According to DFT-HSE06, the (110) facet of chalcopyrite BeGeN2 (film 7.4 angstroms in thickness) has a calculated smallest direct gap of 3.148 eV. As measured, bulk BeGeN2 (Pmc21) has a band gap of 4.9 eV (powder, diffuse reflectance).